Simulation summary

According to LDA, orthorhombic CuNbSe2 (Pnnm, no. 58) (compare: mixture) has a volume in LDA of 17.71 Å³ per atom and a formation energy in LDA of -0.656 eV per atom. According to r²SCAN+rVV10, hexagonal GeHf2Te2Tl (P63/mmc, no. 194) has an energy of formation of -0.7 eV per atom. At the r²SCAN level, AgSbO3 (Pn-3) shows a volume of 14 Å³ per atom. When AgSbO3 (Fd-3m) is measured, the volume is 13.44 Å³/atom (298 K, diffraction). According to r²SCAN+rVV10, MgAl2GeAs4 (I-4) has a bulk modulus of 69 GPa. According to HSE06, tetragonal Ba4NaS4Si (I-4, no. 82) has a calculated least direct gap of 1.97 eV and a calculated band gap with spin-orbit coupling of 1.91 eV. According to r²SCAN, rhombohedral Cu28Ga11Zn12 (R3m, no. 160) has a net moment of 0.0 μB per atom. According to r²SCAN, hexagonal silicon carbide (SiC) (P63mc, no. 186) has an energy of formation of -0.3 eV per atom. Experiment gives SiC (phase not stated) a formation enthalpy of -65.3 kJ/mol, or -0.338 eV/atom (298 K). At the r²SCAN level, the (1 1 1) orthorhombic CoNi2Si3 surface (Cmmm, no. 65) shows a work function of 4.9 eV. According to r²SCAN, the (0 1 0) orthorhombic In2PdPt surface (Cmcm, no. 63) has a surface energy of 0.8 J/m². According to PBEsol, tetragonal AlGeLaO6Sr (P4mm, no. 99) has a bulk modulus of 190 GPa. According to r²SCAN, LiTa2N3 (P63/mcm) has an energy of formation of -1.3 eV per atom. According to r²SCAN, the (2-10) surface of Na23AgSi12O36 (P1) (remark: may be polar) has a surface energy of 0.6 J/m². According to HSE06, tetragonal Ag2SiTe4Zn (I-4, no. 82) has a net moment of 0.0 μB per atom. At the r²SCAN+U level, beta-sodium metavanadate shows a net moment of 0.0 μB per atom. At the r²SCAN level, hexagonal lithium monoboride (LiB) (P63/mmc, no. 194) shows a net moment of 0.0 μB per atom. According to r²SCAN+U, orthorhombic gadolinium nickelate has a density of 8.08 g/cm³ and an energy above competing phases of -23 meV/atom. At the r²SCAN level, the (1 3 0) orthorhombic Ag2Ba2O5 surface (Pbam, no. 55) shows a work function of 4.3 eV. At the r²SCAN level, the (1 0 2) tetragonal FRhS surface (P42/mmc, no. 131) (remark: perhaps lowered by a distortion) shows a surface energy of 0.8 J/m². According to r²SCAN, the (0 1 0) orthorhombic B4CKN3 surface (Pmm2, no. 25) has an ionization potential of 0.9 eV. According to r²SCAN+rVV10, BaTa16Re6As4 (P4/mmm) has a bulk modulus of 159 GPa. According to r²SCAN, the (1 3 -1) monoclinic Ag2O3Zr surface (C2/m, no. 12) has a surface energy of 0.7 J/m². At the r²SCAN level, the (041) surface of YFeAl2 (Cmcm) shows a work function of 3.7 eV. At the revTPSS level, cubic As6Ir7Sc4 (Im-3m, no. 229) shows an energy of formation of -0.8 eV per atom. At the r²SCAN+U level, orthorhombic Co5H4O10 (Pnma, no. 62) shows a volume of 8 Å³ per atom. At the HSE06 level, orthorhombic HgLi2O4Si (Pnma, no. 62) shows a calculated least direct gap of 3.42 eV. At the r²SCAN+rVV10 level, SrY2Ga2O7 (I4/mmm) shows a net moment of 0.0 μB per atom. At the r²SCAN level, the (103) surface of ZnB2O4 (I-4) shows a surface energy of 1.2 J/m². According to PBEsol, the (0 0 1) monoclinic N10O6Re4Si5Zn3 surface (Pm, no. 6) (remark: may be polar) has a surface energy of 1.8 J/m². At the r²SCAN level, LaYO2(O2) (P21/m) shows a volume of 14 Å³ per atom. According to r²SCAN, rhombohedral uranium nitride (UN) (R-3m, no. 166) has a bulk modulus of 189 GPa. Experiment gives UN (Fm-3m) a bulk modulus of 206 GPa. At the r²SCAN+rVV10 level, monoclinic MgSrTe2 (P2/m, no. 10) shows an energy of formation of -1.4 eV per atom. At the r²SCAN+rVV10 level, the (2 2 -1) monoclinic AgLa3Sb2Te2 surface (Cc, no. 9) (remark: may be polar) shows a surface energy of 0.9 J/m².